Calculated properties

hexagonal lithium cobalt arsenide Li6CoAs2 [P-62m] by DFT-PBEsol → near-EF spin polarization -43.71 %, maximum local spin moment 1.179 μ_B
lead phosphide PbP, 2D form by PBE0@PBE → IP 5.75 eV
CdMnTe2 [Cm] by SevenNet-l3i5 (machine-learned potential) → volume 34.1 Å³/atom
CaCO3 [Pnma], -1% biaxial strain in the (010) plane by PET-OMat-S (machine-learned potential) → volume 12.7 Å³/atom [measured: unstrained CaCO3 (Pnma): volume = 12.52 Å³/atom (diffraction)]
NbTeSe, 2D form by DFT-HSE06 (remark: doubtful: this k-mesh is coarse for a metal) → workfunction 5.35 eV
CsRbGe2Br6 [Pm] by DFT-PBEsol → calculated electronic band gap 2.98 eV
cubic silver oxide AgO2 [Fd-3m] by DFT-PBE → crystallographic density Dx 4.910 g/cc, average nearest-neighbor distance ⟨dNN⟩ 2.106 Å, a-axis length 9.113 Å, average Ag-site bond length (6 nearest neighbors) 2.106 Å
trigonal Te [P3_121] by DFT-PBE → volume 34.0 Å³/atom [measured: volume = 33.77 Å³/atom (diffraction)]
cubic HfNF [F-43m], -1.2% uniaxial strain along [111] by DFT-PBEsol → frequency of the lowest Γ-point optical mode (negative values denote imaginary frequencies) 248.6 cm-1, direction-averaged optical dielectric constant 6.136
LiNbO3 [Pna21], -1.2% biaxial strain in the (001) plane by DFT-PBEsol → electron band mass 0.82 mₑ
tetragonal hafnium tantalum nitride HfTaN2 [P4/mmm] by PET-OMat-S (machine-learned potential) → volume 11.2 Å³/atom
orthorhombic ordered AlAs0.5Sb0.5 [C222], -4.5% uniaxial strain along [100] by PET-OMat-S (machine-learned potential) → strain energy per atom 9.973 meV/atom, uniaxial tensile stress (negative in compression) -2.508 GPa
tetragonal niobium zirconium oxide NbZrO4 [P-4m2], -1% biaxial strain in the (110) plane by DFT-PBE → volume 11.0 Å³/atom
cubic intermetallic MoCo2Al [Fm-3m], +3% uniaxial strain along [001] by SevenNet-l3i5 (machine-learned potential) → volume 12.7 Å³/atom
monoclinic zirconium titanium palladium silicide Zr2TiPdSi4 [Pm] by DFT-r2SCAN → a-axis length 5.036 Å, b lattice parameter 3.704 Å, length of lattice vector c 7.209 Å, crystallographic density Dx 5.546 g/cc, average nearest-neighbor distance ⟨dNN⟩ 2.508 Å, lattice parameter β (conventional cell) 90.27 degrees
Zn4Se2STe [Pm], -1.5% biaxial strain in the (010) plane by PBE+D4 → hole effective mass mh* harmonically averaged over directions 0.253 mₑ
trigonal Ge2InSbTe5 [P-3m1] by DFT (LDA) → N(E) within ~0.4 eV of EF 0.239 states/eV per atom
rhombohedral zinc indium aluminum oxide Zn2InAl3O8 [R-3m] by DFT-PBEsol → volume 10.3 Å³/atom
trigonal Zn3SeTe2 [P3m1] by DFT-PBEsol → electron band mass 0.09 mₑ
tetragonal strontium hafnium zirconium oxide Sr2HfZrO6 [P4/mbm] by DFT-r2SCAN → calculated minimum direct energy gap 4.386 eV
hexagonal SrBPF10 [P-62m] by PBE0@PBE → calculated electronic band gap 10.52 eV
orthorhombic intermetallic Ru3Ir [Pmm2] by DFT-r2SCAN → crystallographic density Dx 14.99 g/cc, average nearest-neighbor distance ⟨dNN⟩ 2.656 Å, a-axis length 2.715 Å, b lattice parameter 4.293 Å, length of lattice vector c 4.709 Å, average Ir-site bond length (12 nearest neighbors) 2.689 Å
tetragonal magnesium nickel hydride MgNiH2 [P4/mmm], +2% biaxial strain in the (001) plane by DFT-PBEsol → N(E) within ~0.2 eV of EF 0.176 states/eV per atom, average band velocity magnitude at EF 7.814 10⁵ m/s
RbPb2I5 [I4/mcm], at 6 GPa by PBE0@PBE → calculated minimum direct energy gap 2.812 eV